Mg6MnO8 (magnesium manganese oxide) (No. 225), uniaxial [001] strain of +0.5% / BEEF-vdW / net magnetic moment: 0.20 μB/atom
Au2HgSiSe4 (I-42m) / r2SCAN meta-GGA / density: 7.639 g/cm³ / mean distance to the nearest neighbour: 2.435 Å / lattice constant a: 5.935 Å / lattice constant c: 11.58 Å / mean distance from the Au site to its 4 nearest neighbours: 2.597 Å
Zn4N (zinc nitride) (No. 221) / vdW-DF-cx / bulk modulus: 107 GPa
Sc-Ru-Co compound Sc4RuCo3 (No. 123) / DFT (PBEsol) / formation energy: -0.41 eV/atom
monoclinic BaBiO3 (No. 12), uniaxial [001] strain of -3% / r2SCAN meta-GGA / volume: 16.4 Å³/atom; vs experimental value: unstrained BaBiO3 (C2/m): volume 16.42 Å³/atom (diffraction)
ScSi2 (scandium silicide) (No. 63) / LDA (VWN) / density of states within about 0.2 eV of the Fermi level: 0.398 states/eV per atom
V2CuSi (vanadium copper silicide) (No. 40) / RPA@r2SCAN / formation energy: -0.10 eV/atom
Cu-Al compound CuAl8 (No. 139) / PET-OMat-S (machine-learned potential) / lowest optical phonon at the zone centre (negative if imaginary): 66.92 cm⁻¹